DFT results

At the OFR2 level, sodium metagallate in I-42d shows a V/N of 12.8 Å^3/atom. When NaGaO2 (Pna21) is measured, the volume is 13.12 Å³/atom (diffraction).

At the DFT-PBEsol level, CaZn2SnSi in I-4m2 shows a V/N of 20.3 Å^3/atom.